Calculated properties

Zr2FeZn [P4/mmm] was studied in r²SCAN, where its formation enthalpy equals -0.20 eV/atom.

Within optB88-vdW, Y2Pt4PbGe [P-6m2] (2 + 2 superlattice) (remark: doubtful: it includes the strain energy of another functional's geometry) is found to have a formation enthalpy of -0.87 eV/atom.

Within r²SCAN, Cu3AsS4 [P-43m] is found to have a formation enthalpy of -0.29 eV/atom. In experiments on Cu3AsS4 (enargite, Pmn21), the formation enthalpy is -0.2319 eV/atom (298.15 K).

CdI2-type SiS2 was studied in SCAN (remark: doubtful: it includes the strain energy of another functional's geometry), where its formation enthalpy equals -0.66 eV/atom. When SiS2 (Ibam) is measured, the formation enthalpy is -250.6 kJ/mol (298 K).

CdSe [P63/mmc] was studied in MACE-MPA-0 (machine-learned potential), where its formation enthalpy equals -0.45 eV/atom. Experiment gives CdSe (α, P63mc) a formation enthalpy of -143.1 kJ/mol (298.15 K, selected value from second and third law evaluations, vapour pressure and EMF).

Within HSE06, NbB2 [R-3m] (remark: doubtful: it includes the strain energy of another functional's geometry) is found to have a formation enthalpy of -0.74 eV/atom. In the lab, NbB2 (P6/mmm) shows a formation enthalpy of -247 kJ/mol (298 K, oxygen bomb calorimetry).

TaIr2 [Cmmm] was studied in r²SCAN, where its formation enthalpy equals -0.72 eV/atom.

Within r²SCAN+rVV10, Zr4Co4NiPd [Pmmm] (1 + 1 superlattice) (remark: doubtful: it includes the strain energy of another functional's geometry) is found to have a formation enthalpy of -0.26 eV/atom.

Within LDA, Ga2Bi2SeS [Cm] (1 + 1 superlattice) (remark: doubtful: it includes the strain energy of another functional's geometry) is found to have a formation enthalpy of -0.32 eV/atom.

Y2PtAl [Amm2] was studied in GGA-PBEsol, where its formation enthalpy equals -0.82 eV/atom.

TaNb3Co4 [I4mm] was studied in LDA (remark: doubtful: it includes the strain energy of another functional's geometry), where its formation enthalpy equals -0.07 eV/atom.

Within GGA-PBEsol, Th2CuAgP2O2 [P-4m2] is found to have a formation enthalpy of -2.00 eV/atom.

Within r²SCAN, Pd2NiPtSi2 [P-4m2] (1 + 1 superlattice) is found to have a formation enthalpy of -0.67 eV/atom.

Mg2ZnAl2 [P2/m] was studied in LDA (remark: doubtful: it includes the strain energy of another functional's geometry), where its formation enthalpy equals 0.07 eV/atom.

Within vdW-DF-C09, HfTiTe4 [P2/m] (remark: doubtful: it includes the strain energy of another functional's geometry) is found to have a formation enthalpy of -0.76 eV/atom.

Within vdW-DF-cx, NbCrN [P4/nmm] (remark: doubtful: it includes the strain energy of another functional's geometry) is found to have a formation enthalpy of -1.05 eV/atom.